SevenNet-0 (machine-learned potential) gives rhombohedral Cu3K3As2 [R-3m] (+3% equibiaxial strain in (0001)) a volume of 25.8 Å³ per atom.
DFT-r2SCAN predicts that orthorhombic Bi4O4TeSe [Cmmm] (ε_[010] = -1%, uniaxial) has a maximum distance from Te to its first-shell neighbors of 3.955 angstrom and an average transverse strain of 0.209 %.
PBE+D3(BJ) gives hexagonal AlB5Sb6 [P-62m] a volume of 22.7 Å³ per atom.
DFT-PBEsol gives monoclinic Pt2IrPd3Ge3 [Pm] (-1.5% equibiaxial strain in (010)) (remark: doubtful) a strain energy Es of 3.794 meV atom⁻¹.
DFT (LDA) gives cubic In3ScN4 [Pm-3m] a volume of 12.0 Å³ per atom.
vdW-DF2 predicts that rhombohedral MoSeTe [R3m] (+4.5% [1-100]/[11-20] shear strain) has a strain energy Es of 6.700 meV atom⁻¹ and a shear stress of 1.804 GPa.
PET-OMat-S (machine-learned potential) predicts that trigonal AlGa2Sb3 [P3m1] has a c44 of 25.85 GPa.
DFT (LDA) gives spinel Ga2CuO4 [Fd-3m] a magnetic moment per atom of 0.14 μB per atom.
DFT-r2SCAN gives NbCrN2 [P4/mmm] (+1.5% uniaxial strain along [100]) a density of states N(E) averaged over approximately EF ± 0.2 eV of 0.447 states/eV per atom, a mean magnitude of the group velocity on the Fermi surface of 5.929 10⁵ m/s, a spin polarization ratio near the Fermi energy of 14.84 % and a maximum atom-resolved spin moment of 2.873 Bohr magnetons.
DFT-PBEsol predicts that InS [Fm-3m] has a longitudinal wave speed cL in a polycrystal of 3.956 km s⁻¹, a transverse wave speed cT in a polycrystalline solid of 1.627 km s⁻¹ and a θD from the mean sound velocity of 196.4 K.
WC gives In2ScAlN4 [Cm] (-2% uniaxial strain along [100]) a conduction-band effective mass of 0.19 m_0.
DFT-PBE gives Sc6InSnC2 [Fm-3m] (-1% uniaxial strain along [110]) a volume of 18.5 Å³ per atom.
DFT-PBE gives monoclinic La2KRbS4 [C2/m] a calculated min. direct gap of 2.781 eV.
DFT-PBE predicts that triclinic Ni3LiNa2O6 [P-1] (-4.5% equibiaxial strain in (010)) has a magnetic moment per atom of 0.25 μB per atom.
r2SCAN+D3(BJ) predicts that SnO2 [P-3m1] has a volume of 13.2 Å³ per atom. Measurements on SnO2 (P42/mnm) find a volume of 11.91 Å³/atom (diffraction).
DFT-PBE predicts that CsCl-type AuCd has a density of states N(E) averaged over approximately EF ± 0.4 eV of 0.246 states/eV per atom and a maximum zone-centre vibrational frequency of the computational cell of 135.5 cm⁻¹.
DFT-PBEsol predicts that monoclinic V2MnCoO7 [C2] has a magnetic moment per atom of 0.70 μB per atom.
rev-vdW-DF2 predicts that hexagonal WSbF [P-6m2] (remark: doubtful) has a density of states N(E) averaged over approximately EF ± 0.2 eV of 1.042 states/eV per atom.
DFT-PBE predicts that trigonal SnGe3O8 [P3m1] (using the SnSi3O8 cell parameters) has a nearest-neighbor distance averaged over all atoms of 1.667 angstrom and a mean Ge-site bond distance (CN = 4) of 1.661 angstrom.
DFT-PBE gives orthorhombic AlGaN2 [Pmn21] a cell parameter a of 3.172 angstrom, a b of 5.495 angstrom, a unit-cell parameter c of 5.136 angstrom, a theoretical density of 4.627 g/cm3 and a nearest-neighbor distance averaged over all atoms of 1.915 angstrom.
DFT-PBE gives monoclinic Cu5Mg3O8 [Pm] a volume of 11.9 Å³ per atom.
DFT-PBE gives LiZnVS4 [I-4] (at 0.5 GPa) a volume of 22.6 Å³ per atom.
DFT-PBE predicts that an ultrathin sheet of MnCdCl4 (in-plane uniaxial ε = +1%, ⊥ shortest lattice translation) has a valence band maximum below the vacuum level of 6.50 eV.
rev-vdW-DF2 predicts that C [Fmmm] has a calculated bandgap of 0.00 eV. When C (diamond, Fd-3m) is measured, the band gap is 5.3 eV (300 K).